Calculated properties

trigonal CaSnPbCl6 (P312, trigonal)
functional: WC
remark: doubtful
hole effective mass (harmonic mean over directions): 0.876 m_0

double perovskite Rb2AgSbCl6, ε_biax = +1.2% in the (111) plane
functional: DFT-LDA
CBM effective mass: 0.35 m_0

hexagonal CdSe
functional: r²SCAN
remark: without LO-TO splitting
ω_max(Γ): 185 cm⁻¹

InCuO (Cmme)
functional: GGA-PBE
remark: doubtful: the average over energy may be far from the value at the Fermi level itself, and can even change the other way
DOS within ~0.4 eV of E_F: 0.155 states/eV per atom

TiSiC2 (P63mc)
functional: SCAN
remark: doubtful
hole effective mass (harmonic mean over directions): 1.540 m_0

6H-SiC, ε_biax = +3% in the (0001) plane
functional: GGA-PBEsol
volume: 10.9 Å^3/atom
lab value: unstrained SiC (6-layer polytype, P63mc): volume 10.36 Å³/atom (diffraction)

Na4RuIrO6 (C2), +1.5% uniaxial strain along [100], other dimensions held
functional: HSE06@PBE
magnetization M: 0.25 μB/atom

PbMgSSe (P3m1)
functional: HSEsol
calculated minimum direct band gap: 2.315 eV

trigonal ordered MoSe1.5Te0.5 (P3m1, trigonal), ε_biax = +1.2% in the (0001) plane
functional: PBE+D3(BJ)
lattice parameter a: 3.371 Å
lattice constant c: 25.80 Å
crystal density: 7.278 g cm⁻³
average nearest-neighbor distance ⟨d_NN⟩: 2.570 Å
shortest bond length from Te to its first coordination sphere: 2.707 Å
maximum distance from Te to its first-shell neighbors: 2.708 Å

soda niter (NaNO3), ε_biax = -2% in the (0001) plane
functional: GGA-PBE
static dielectric constant κ: 5.4
lab value: unstrained NaNO3 (R-3c): static permittivity 5.2 (293 K)

orthorhombic Mg6SeTe5 (Cmmm, orthorhombic), ε_biax = +1.6% in the (001) plane
functional: GGA-PBEsol
lowest optical-branch frequency at the BZ center (negative for an imaginary mode): -65.10 cm⁻¹

rhombohedral SnSi4C3Ge2 (R3m, rhombohedral), at p = 4 GPa
functional: WC
volume: 15.1 Å^3/atom

FeCoNi2 (R3m)
functional: r²SCAN+rVV10
magnetization M: 1.57 μB/atom

rhombohedral ZnO (R-3m, rhombohedral)
functional: PBE+D3(BJ)
remark: doubtful
hole effective mass (harmonic mean over directions): 0.779 m_0
lab value: ZnO (wurtzite, P63mc): hole mass 0.59 m_e (single value)

C15 Laves phase BaPd2 (Fd-3m), on the lattice of BaRh2
functional: GGA-PBE
remark: doubtful
DOS within ~0.2 eV of E_F: 0.219 states/eV per atom

SrCaSnZrO6 (F-43m)
functional: r²SCAN
remark: doubtful
average nearest-neighbor distance ⟨d_NN⟩: 2.204 Å
lattice parameter a: 8.175 Å
average Sn-site bond length (6 nearest neighbors): 2.029 Å